Q: What does r2SCANh give for Ag3PbZn2O6 [C2/m]?
A: The maximum magnetic moment on an individual atom is 0.15 μ_B and the magnetization is 0.07 T.

Task: estimate the derived from HSE06, and from a hydrogen-like model (on r2SCAN's band mass), and from the study of a defect (r2SCAN, against HSE06's band edges) result for the point defect H_i in MgZnO2 [P4/mmm].
Answer: E_form(H⁺) at the H donor level 3.34 eV

Task: estimate the DFT-r2SCAN result for a (0001)-oriented surface of SrZr4Al2C3 [P-3m1].
Answer: electron work function 2.89 eV

In experiments on Bi2O2(TeO3) (Aem2), the band gap is 3.21 eV.
Q: What does DD-r2SCANH with spin-orbit coupling give for Bi2O2(TeO3) [Aem2]?
A: The calculated band gap E_g is 3.63 eV.

Q: What does DFT-r2SCAN give for ScCo7Ga16 [C2/m]?
A: The ΔH_f is -0.18 eV/atom.

Q: What does DFT-HSE06 give for Si40C39 [I-4]?
A: The magnetization M is 0.00 μB per atom.

Q: What does DFT-r2SCAN give for SrCaSc2Sb2S2 [I4/mmm]?
A: The average volume per atom is 25.9 Å³ per atom.

Task: estimate the G₀W₀@r2SCAN result for Bi2SF4 [Cmcm].
Answer: calculated E_g (G0W0) 3.16 eV

Task: estimate the r2SCAN+U result for SrNiO3 (strontium nickelate) [R-3m].
Answer: modulus of elasticity in shear 56 GPa and Young's modulus E 145 GPa

Q: What does DFT-r2SCAN give for B2 MnNi [Pm-3m]?
A: The r.m.s. velocity on the Fermi surface is 6.19 10⁵ m/s, the Drude plasma frequency for E ∥ a is 6.34 eV, the ħω_p,b is 6.34 eV and the c-axis plasma frequency is 6.34 eV.

Q: What does DFT-r2SCAN give for Ta3Hg2C2 [R-3m]?
A: The bulk elastic modulus is 167 GPa.

Task: estimate the r2SCAN+rVV10 result for the (331) surface of Hg2Ta2O7 [Fd-3m].
Answer: E_surf 1.41 J/m^2

Task: estimate the r2SCAN+U, scaled to measurement result for dolomite-type MgSn(BO3)2.
Answer: r²SCAN+U emission energy E_em of Mn²⁺ 1.90 eV

Q: What does DFT-r2SCAN give for Fe2TiSi [Cm]?
A: The ΔH_f is -0.43 eV/atom.

Task: estimate the DFT-r2SCAN result for a (100)-oriented surface of Ca3SbN [Pm-3m] (remark: may be polar).
Answer: E_surf 1.04 J/m^2

When Ca3(PO4)2 (phase not stated) is measured, the formation enthalpy is -983 kcal/mol (298 K).
Task: estimate the DFT-r2SCAN result for Ca3(PO4)2 [R-3].
Answer: ΔH_f -3.12 eV/atom

Task: estimate the DFT-r2SCAN result for a (111)-oriented surface of L12 CoNi3 [Pm-3m].
Answer: r2SCAN molecular adsorption energy of H2S -0.53 eV

Q: What does r2SCAN+rVV10 give for Na2Ho2SnGe3Te8 [Pm]?
A: The ΔH_f is -0.81 eV/atom.

Task: estimate the DFT-r2SCAN result for Pd3AsP3Se2 [Pbcn].
Answer: calculated band gap E_g 0.00 eV

Q: What does DFT-r2SCAN give for CuGaSeS [I2_12_12_1]?
A: The average sound velocity v_m is 2.93 km s⁻¹, the maximum sound velocity over all directions is 5.31 km s⁻¹, the minimum sound velocity over all directions is 2.07 km s⁻¹, the longitudinal acoustic impedance of the polycrystalline aggregate is 25.0 MRayl and the minimum lattice thermal conductivity at 300 K (Cahill model) is 0.71 W/m·K.

Task: estimate the DFT-r2SCAN result for K4CuCl5 [P2_1/m].
Answer: bulk elastic modulus 14 GPa

Q: What does DFT-HSE06 give for rhombohedral erbium oxide fluoride (remark: 4f levels left out)?
A: The calculated minimum direct band gap is 6.87 eV and the calculated band-gap energy (incl. SOC) is 6.84 eV.

Q: What does r2SCAN+rVV10 give for TiSn6O8 [I-4]?
A: The ΔH_f is -1.77 eV/atom.

Task: estimate the DFT-r2SCAN result for SnGe3S6 [P2_1].
Answer: modulus of elasticity in shear 10 GPa and Young's modulus E 23 GPa

Q: What does DFT-r2SCAN give for Rb2Rh4SiAs3 [P4mm]?
A: The modulus of elasticity in shear is 31 GPa and the Young's modulus E is 77 GPa.

Q: What does r2SCAN+rVV10 give for Ba4PdSe3 [P-6m2]?
A: The average volume per atom is 35.3 Å³ per atom.

Task: estimate the r2SCAN+rVV10 result for K6H4O [R-3c].
Answer: magnetization M 0.00 μB per atom

Task: estimate the DFT-r2SCAN result for CeCoSn2 [P2_1/m].
Answer: mass per unit volume 7.77 g cm⁻³, E_compound − E_competing phases 45 meV/atom, cohesive energy 4.26 eV/atom and total density of states (TDOS) at E_F 0.38 per eV per atom

Task: estimate the r2SCAN+rVV10 result for LiMgBN2 [I-4m2].
Answer: magnetization M 0.00 μB per atom

In experiments on SiS2 (Ibam), the volume is 24.65 Å³/atom (diffraction).
Task: estimate the r2SCAN+rVV10 result for orthorhombic silicon(IV) sulfide.
Answer: average volume per atom 24.2 Å³ per atom

Task: estimate the DFT-PBEsol result for HfGe3O8 [P-3m1].
Answer: bulk elastic modulus 190 GPa

Task: estimate the DFT-r2SCAN result for a (102)-oriented surface of LiCa2AlSi2 [Pmc2_1].
Answer: E_surf 0.89 J/m^2